Calculations on BeO (space group R3m) with r2SCAN yield a volume per atom of 6.8 Å^3/atom. In experiments on BeO (P63mc), the volume is 6.90 Å³/atom (diffraction).